Formula & Symmetry & Method & Compression modulus [GPa] & experiment \\
\hline
BiLiO6Te & P4_2nm, tetragonal & r²SCAN+rVV10 & 130 & - \\
CoFe2 & P-3m1, trigonal & DFT (r2SCAN) & 198 & - \\
Ni12ScTi3 & Im-3m, cubic & DFT (r2SCAN) & 199 & - \\
O4Pd3Sr & Pm-3n, cubic & r²SCAN+rVV10 & 181 & - \\
Hg2CdTeSe2 & Cmc21 & r²SCAN+rVV10 & 49 & - \\
As3Fe & P2_1/c, monoclinic & DFT (r2SCAN) & 70 & - \\
As3Cd2SbSi2 & Pc, monoclinic & r²SCAN+rVV10 & 65 & - \\
Al2Pt2SiZn & I-42d, tetragonal & DFT (r2SCAN) & 148 & - \\
CdI2-type Te2Ti & - & r²SCAN+D4 & 28 & bulk modulus = 28.6 GPa (1T, CdI2-type trigonal, powder, high-pressure synchrotron XRD) \\
Pt33Te31 & R3m, rhombohedral & r²SCAN+rVV10 & 74 & - \\
Hf22LiRb7Te48 & P1, triclinic & r²SCAN+rVV10 & 29 & - \\
HgMg2Te3 & Cc, monoclinic & r²SCAN+rVV10 & 40 & - \\
Al7CrO12 & R-3 & DFT (r2SCAN) & 254 & - \\
MnSn3O8 & Pmmm & r²SCAN+rVV10 & 219 & - \\
FePd3 & P4/mmm, tetragonal & DFT (r2SCAN) & 180 & FePd3 (atomically ordered cubic (Cu3Au type), Pm-3m): bulk modulus = 188 GPa (single crystal, high-pressure single-crystal neutron diffraction) \\
Ni2CoO6 & Pnnm & DFT (r2SCAN) & 230 & - \\
CaCeLa4Nb6O24 & P-1, triclinic & DFT (r2SCAN) & 96 & - \\
Hf6N7Rb & P3m1, trigonal & DFT (r2SCAN) & 199 & - \\
NaBaH3 & Pnma & DFT (r2SCAN) & 16 & - \\
Nb2O14Ti3W & C2/m, monoclinic & r²SCAN+rVV10 & 130 & - \\
Nb7Pd14PtAu5 & Cm & DFT (r2SCAN) & 195 & - \\
Al5Re3Sm4 & C222_1, orthorhombic & DFT (PBEsol) & 108 & - \\
Bi4Nb10TcTeO36 & P1 & DFT (r2SCAN) & 96 & - \\
CdFe16Ge7O32 & Cm, monoclinic & r²SCAN+U & 185 & - \\
LiBaAgSnS4 & I-4 & r²SCAN+rVV10 & 45 & - \\
MoIrPt2 & C2/m & DFT (r2SCAN) & 306 & - \\
Hf3O12Te2 & Ia-3d, cubic & DFT (r2SCAN) & 168 & - \\
Lu2OF4 & Pmc21 & DFT (r2SCAN) & 114 & - \\
RbHf2NbN4 & P63mc & DFT (r2SCAN) & 163 & - \\
HINa2 & Cmcm, orthorhombic & r²SCAN+rVV10 & 19 & - \\
GaLi2S8TlZn4 & P-42m, tetragonal & r²SCAN+rVV10 & 61 & - \\
HgNa2Po2Sr2Te & R-3m, rhombohedral & r²SCAN+rVV10 & 29 & - \\